| formula | symmetry | system | method | remark | result | measured |
|---|---|---|---|---|---|---|
| MgHgZn2S4 | #156 | - | PET-OMat-S (machine-learned potential) | - | formation enthalpy -0.77 eV atom⁻¹ | - |
| PtCu3 | #12 | -0.75% biaxial strain in the (100) plane | MEAM (force field) | - | strain energy E_s 1.246 meV atom⁻¹; average in-plane stress (tensile positive) -2.129 GPa | - |
| BiNbO4 | #52 | - | MACE-MPA-0+D3(BJ) (machine-learned potential) | - | mean atomic volume 14.2 Å^3/atom | volume = 13.83 Å³/atom (diffraction) |
| LuHf2Zr | #25 | - | LDA | - | formation enthalpy 0.02 eV atom⁻¹ | - |
| NiAs-type MgTe | - | +1% biaxial strain in the (10-10) plane | GGA-PBEsol | - | mean atomic volume 26.1 Å^3/atom | unstrained MgTe (P63mc): volume = 33.00 Å³/atom (diffraction) |
| NbTaTe4 | P-6m2 | - | MS2 | doubtful: it includes the strain energy of another functional's geometry | formation enthalpy -0.41 eV atom⁻¹ | - |
| HfSi2O6 | #21 | at 4 GPa | HSE06@PBE | - | theoretical smallest valence-to-conduction band gap at the same k-point 6.911 eV | - |
| Al3PAs2 | #156 | - | GGA-PBEsol | - | average electron effective mass 0.32 m₀ | - |